Calculated properties

| Formula | Symmetry | System | Functional | Result | measured |
|---|---|---|---|---|---|
| Ti2VGa intermetallic | No. 63 | - | PBEsol | crystal density 6.05 g/cc; energy above the convex hull of competing phases 37 meV atom⁻¹; D(EF) 0.90 per eV per atom | - |
| mercury iridium oxide (Hg3IrO6) | No. 15 | - | r2SCAN | site magnetic moment (max.) 0.70 μ_B; saturation magnetisation μ_0M_s 0.00 T; E(lowest non-FM order) − E(FM) -59 meV per magnetic atom | - |
| Ti2MnIr intermetallic | No. 6 | - | r2SCAN+DMFT at 600 K with a fixed double counting | DMFT magnetic-ion character of the band-edge states (lesser of the two edge values, 0 if there is no gap or a broad band defines it) 0.00 % | - |
| barium gallium silicide (BaGa2Si4) | No. 36 | spin-paired calculation | r2SCAN | formation energy per atom -0.28 eV/atom | - |
| iron iridium boride (FeIr2B) | No. 194 | - | r2SCAN | modulus of rigidity (G) 107 GPa; Young's modulus 284 GPa | - |
| Li2MgCdHfO5 | No. 8 | - | r2SCAN | crystal density 6.49 g/cc; energy above the convex hull of competing phases 56 meV atom⁻¹; cohesive energy of the solid 5.24 eV/atom | - |
| copper indium gallium sulfide (Cu2InGaS4) | No. 121 | - | HSE06 | calculated Eg^dir 1.43 eV | - |
| titanium tantalum niobium telluride (Ti2TaNb7Te16) | No. 187 | - | r2SCAN+rVV10 | volume per atom 25.6 A^3/atom | - |
| gallium tin antimonide (GaSnSb) | No. 186 | - | r2SCAN+rVV10 | Young's modulus 75 GPa | - |
| (11-1)-oriented AgSbSe surface | No. 14 | - | r2SCAN+rVV10 | E_surf 0.35 J/m² | - |
| Cu5AlO4 | R-3m | - | r2SCAN | magnetic moment per atom 0.00 μB/atom | - |
| LaHf3As4 | Pbam | - | r2SCAN+rVV10 | calculated bandgap 0.00 eV | - |
| SnMoO3 | P21/c | - | r2SCAN+rVV10 | formation energy per atom -1.85 eV/atom | - |
| strontium copper scandium fluoride (SrCuScF6) | No. 163 | - | r2SCAN | calculated Eg^dir 1.60 eV | - |
| Fe2GaAl intermetallic | No. 47 | (011)-oriented surface | r2SCAN | E_surf 1.53 J/m² | - |
| Sc2CrMoN5 | P3m1 | - | r2SCAN | site magnetic moment (max.) 2.32 μ_B; E(lowest non-FM order) − E(FM) -126 meV per magnetic atom | - |
| LaYCo4B4 | P4/mmm | - | r2SCAN | calculated bandgap 0.00 eV | - |
| TaNb3Mn8Sn4 | Pm-3m | (310) surface | PBEsol | E_surf 2.16 J/m² | - |
| MnTiO3-II | - | - | r2SCAN | site magnetic moment (max.) 4.06 μ_B; saturation magnetisation μ_0M_s 0.00 T; E(lowest non-FM order) − E(FM) -43 meV per magnetic atom | ordered moment = 3.9 μB (for Mn, 2 K, neutron diffraction) |
| lead rhodium oxide (PbRhO3) | No. 62 | - | PBEsol | volume per atom 13.6 A^3/atom | - |
| Ir3BSb | C2 | - | r2SCAN+rVV10 | formation energy per atom -0.16 eV/atom | - |
| indium tantalum sulfide (InTaS4) | No. 1 | - | r2SCAN+rVV10 | volume per atom 22.6 A^3/atom | - |
| CrMo2BO6 | No. 62 | - | r2SCAN+U | volume per atom 10.4 A^3/atom | - |
| LaZnSiSb | No. 63 | - | r2SCAN+rVV10 | crystal density 5.50 g/cc; energy above the convex hull of competing phases 217 meV atom⁻¹; cohesive energy of the solid 3.94 eV/atom; D(EF) 0.29 per eV per atom | - |
| W3Co2Al intermetallic | No. 227 | - | r2SCAN | crystal density 14.22 g/cc; energy above the convex hull of competing phases 240 meV atom⁻¹; cohesive energy of the solid 6.10 eV/atom; D(EF) 0.77 per eV per atom | - |
| lanthanum copper antimonide (LaCu2Sb2) | No. 129 | spin-paired calculation | r2SCAN+rVV10 | volume per atom 21.6 A^3/atom | - |
| Sr2MoOS3 | No. 29 | - | r2SCAN | site magnetic moment (max.) 1.30 μ_B; saturation magnetisation μ_0M_s 0.00 T; E(lowest non-FM order) − E(FM) -56 meV per magnetic atom | - |
| thortveitite-type In2Si2O7 | - | - | r2SCAN | optical dielectric constant calculated with r2SCAN 3.22 | - |
| palladium hafnium tantalum selenide (Pd2HfTaSe6) | No. 164 | - | r2SCAN+rVV10 | crystal density 8.01 g/cc; energy above the convex hull of competing phases 247 meV atom⁻¹; cohesive energy of the solid 4.69 eV/atom; D(EF) 0.58 per eV per atom | - |
| cesium cadmium palladium sulfide (Cs4Cd5PdS8) | No. 5 | start: HSE06 | GW (G0W0@HSE06) | calculated bandgap 3.19 eV | - |
| magnesium oxide (Mg2O) | No. 129 | - | r2SCAN | magnetic moment per atom 0.00 μB/atom | - |
| Ti2MoCr | Pmma | - | r2SCAN | crystal density 6.54 g/cc; energy above the convex hull of competing phases 42 meV atom⁻¹; cohesive energy of the solid 4.65 eV/atom; D(EF) 0.82 per eV per atom | - |